Compound & Symmetry & Case & expt. & Theory & Remark & Result \\
\hline
sulphur & Cmme & at 2 GPa & S (Fddd) at ambient pressure: volume = 25.32 Å³/atom (diffraction) & r2SCAN+D3(BJ) & - & mean atomic volume 21.9 Å3/atom \\
Zn$_2$Ca$_7$SrBa$_2$ & I4mm & - & - & PBEsol & - & lowest zone-center optical phonon frequency (negative if imaginary) 35.28 cm-1 \\
AlGaZn$_2$Ca & I$\bar{4}$m2 & - & - & PBEsol & - & lowest zone-center optical phonon frequency (negative if imaginary) 108.7 cm-1; e-ph resistivity at 300 K (I ∥ ab) 8.943 μΩ cm; c-axis resistivity due to electron-phonon scattering at 300 K 13.65 μΩ cm; electron-phonon coupling constant λ 0.373; electron mean free path (EMFP) at 300 K 11.76 nm \\
BaGeS$_2$ & Pm & - & - & r2SCAN+SOC & doubtful: it includes the strain energy of another functional's geometry & ΔE$_f$ -1.40 eV/atom \\
VTiZr$_4$Hf$_2$N$_4$ & Imm2 & - & - & N12 & - & ΔE$_f$ -1.15 eV/atom \\
AgV$_3$ & Cmmm & - & - & SCAN & - & density of states within about 0.2 eV of the Fermi energy 1.043 states/eV per atom; average Fermi velocity 2.900 10⁵ m/s \\
Au5In & C2/m & - & - & r2SCAN & - & ΔE$_f$ -0.09 eV/atom \\
NiLiBr$_4$ & I$\bar{4}$ & - & - & r2SCAN & - & magnetic moment 0.00 Bohr magnetons per atom \\
ZnAuAgGeSe$_4$ & I$\bar{4}$ & - & - & LDA & - & ΔE$_f$ -0.22 eV/atom \\
Hg4SiGe3 & R3m & on the lattice of Sn4SiGe3 & - & r2SCAN & - & density of states within about 0.2 eV of the Fermi energy 0.337 states/eV per atom \\
FeInLa$_2$O$_6$ & R$\bar{3}$ & - & - & LDA & not the ground state & magnetic moment 0.50 Bohr magnetons per atom \\
Rh$_2$Ti & P2/m & - & - & r2SCAN & - & mean atomic volume 14.2 Å3/atom \\
CaFe2Si2N & I4/mmm & - & - & HSE06 & - & theoretical energy gap 0.00 eV \\
GaZn$_2$SrSi & I4mm & - & - & OFR2 & doubtful: it includes the strain energy of another functional's geometry & ΔE$_f$ -0.39 eV/atom \\
Mg2Sc3Ag & P4/mmm & - & - & HSE06 & - & lowest zone-center optical phonon frequency (negative if imaginary) 87.69 cm-1 \\
ZnPb$_3$Se$_2$Te$_2$ & R3m & - & - & RS-DDH & - & theoretical energy gap 1.03 eV \\